Simulation summary

According to r2SCAN+D3(BJ), C<sub>8</sub>H<sub>6</sub>O<sub>4</sub>S<sub>2</sub>W (space group P-1, no. 2) (at 3 GPa) (remark: doubtful: the cell isn't fully relaxed) has a calculated direct band gap of 1.694 eV.

According to HSE06+D3(BJ), C<sub>17</sub>H<sub>10</sub>N<sub>5</sub>O<sub>8</sub>S<sub>4</sub> (space group P-1, no. 2) has a calculated direct band gap of 1.064 eV.

According to SCAN0, barium magnesium fluoride (space group Cmcm, no. 63) has a calculated direct band gap of 10.46 eV. When BaMgF4 (Cmc21) is measured, the optical gap is 9.5 eV (absorption onset from transmission and excitation spectra).

At the DFT-HSE06 level, CaSiF6 (space group R-3) (-2% uniaxial strain along [0001]) shows a calculated direct band gap of 9.823 eV and a median optical transition energy E<sub>med</sub> of 20.05 eV.

At the DFT (LDA) level, BI3 (space group P63/m) (at 8 GPa) shows a calculated direct band gap of 1.516 eV.

According to DFT (LDA), C<sub>8</sub>H<sub>6</sub>S<sub>2</sub> (space group P2<sub>1</sub>/c, no. 14) (-0.75% uniaxial strain along [001]) has a calculated direct band gap of 2.761 eV.

At the DFT-r2SCAN level, Y<sub>3</sub>ScO<sub>6</sub> (space group R-3, no. 148) shows a calculated direct band gap of 5.173 eV.

At the M06-HF level, Hg<sub>3</sub>Zn<sub>2</sub>Se<sub>5</sub> (space group Cm, no. 8) shows a calculated direct band gap of 5.501 eV.

At the non-SCC DFTB+LJ (tight binding) level, C<sub>23</sub>H<sub>25</sub>NO<sub>4</sub> (space group P-1, no. 2) (at 2 GPa) shows a calculated direct band gap of 2.291 eV.

According to DFT-r2SCAN, BaAgNaSe<sub>2</sub> (space group Cmme, no. 67) (on the lattice of BaAgCuSe2) has a calculated direct band gap of 1.704 eV.

According to r2SCANh, 2H-YCuO<sub>2</sub> (space group P6<sub>3</sub>/mmc, no. 194) has a calculated direct band gap of 3.834 eV and a median optical transition energy E<sub>med</sub> of 7.965 eV.

According to MS2, barium carbide (space group C2/m, no. 12) (on the lattice of CaC2) has a calculated direct band gap of 1.701 eV.

According to DFT-HSE06, LiBaBiICl<sub>5</sub> (space group P1, no. 1) has a calculated direct band gap of 4.411 eV.

At the DFT-HSE06 level, weberite-type La<sub>3</sub>TaO<sub>7</sub> (space group Cmcm, no. 63) shows a calculated direct band gap of 5.054 eV. Measurements on La3TaO7 (Cmcm) find a band gap of 4.6 eV (orthorhombic weberite).

At the DFT-HSE06 level, In5AlP5As (space group P3m1) shows a calculated direct band gap of 1.286 eV.

At the DFT-HSE06 level, Ga<sub>2</sub>SbP (space group Pmc2<sub>1</sub>, no. 26) (on the lattice of Ga2AsP) shows a calculated direct band gap of 0.930 eV, an arithmetic mean of the Voigt and Reuss shear moduli of 44.81 GPa, a polycrystalline Young's modulus (Hill) of 118.5 GPa, a Poisson's ratio (Voigt–Reuss–Hill average) of 0.322, a polycrystalline P-wave velocity of 5.514 km/s and a transverse acoustic velocity v<sub>T</sub> in polycrystalline form of 2.826 km/s.